Formula & Space group & Case & Theory & Remark & Result & experimental value \\
\hline
WMoGe$_{2}$ & - & film, in (11$\bar{2}$0) orientation,, t ≈ 10 Å, outermost Ge atoms replaced with Si & DFT (r2SCAN) & - & density of states N(E) averaged over approximately E$_{F}$ ± 0.2 eV 0.506 states/eV per atom & - \\
wolframite-type zinc tungstate & - & Ni$_{\mathrm{Zn}}$, 1/4 substitution & DFT-PBEsol & - & total magnetization of the cell 2 μB; maximum site-projected spin moment 1.536 μB & - \\
Ge7Si5C2 & R3m & neutral C interstitial, 42-atom cell & DFT (r2SCAN) & - & maximum displacement of a host atom from its unrelaxed position 0.642 angstrom & - \\
Rh2CuAl & Fm-3m & (110) surface, 10.4 Å film & DFT (r2SCAN) & - & E$_{vac}$ − E$_{F}$ 4.9 eV & - \\
CdHg$_{4}$Se$_{2}$Te$_{3}$(100) surface & I$\bar{4}$m2 & 4.5-Å-thick slab & HSEsol & doubtful: it includes the strain energy of another functional's geometry & surface energy per unit area 0.2 J m⁻² & - \\
strontium selenite & P2$_{1}$/m & - & MACE-MPA-0 (machine-learned potential) & - & average volume per atom 16 A^3/atom & volume 15.29 Å³/atom (295 K, diffraction) \\
TaRhNi$_{4}$ & F$\bar{4}$3m & - & rev-vdW-DF2 & - & average volume per atom 12 A^3/atom & - \\
MgZnC$_{2}$N$_{4}$ & I2$_{1}$2$_{1}$2$_{1}$ & - & hybrid DFT (HSE06) & - & computed bandgap 5.1 eV & - \\
tungsten ditelluride & P$\bar{6}$m2 & nanosheet, thickness of 3 layers & DFT (r2SCAN) & - & IP 4.8 eV & - \\
In7GaTe8 & C2 & Cd substituting for In (site 5 of 5), 1 in 14 & DFT (r2SCAN) & - & unit-cell edge length a 11.08 angstrom; unit cell dimension b 8.536 angstrom; length of lattice vector c 11.11 angstrom; mean dopant–neighbour distance over the 4 closest atoms 2.864 angstrom; per-atom volume change ΔV/V$_{0}$ -1.402 % & - \\
silver sulfide(001) surface & P2$_{1}$2$_{1}$2$_{1}$ & 7.1-Å-thick slab & hybrid DFT (HSE06) & - & E$_{vac}$ − E$_{CBM}$ 4.4 eV & Ag2S (P21/c): electron affinity 3.66 eV \\
Sr$_{2}$LuBiO$_{6}$ & P2$_{1}$/c & - & HSEsol+SOC & - & computed E$_{gap}$ (HOMO-LUMO) 3.528 eV & - \\
Cs$_{2}$PbCl$_{2}$Br$_{2}$(100) surface & I4/mmm & 11.2-Å-thick slab & DFT-PBEsol & - & E$_{vac}$ − E$_{CBM}$ 2.4 eV & - \\
K$_{6}$H$_{4}$ClF & C2/m & - & DFT (r2SCAN) & - & Debye temperature derived from elastic moduli 292.0 K & - \\
Hf$_{3}$Pd$_{2}$NiGaAl$_{2}$ & Amm2 & - & PET-OMat-S (machine-learned potential) & - & average volume per atom 17 A^3/atom & - \\
BiIn$_{2}$SbTe$_{6}$ & Pm & nanosheet, thickness of 2 layers & PBEsol+D3 & doubtful & E$_{vac}$ − E$_{CBM}$ 4.5 eV & - \\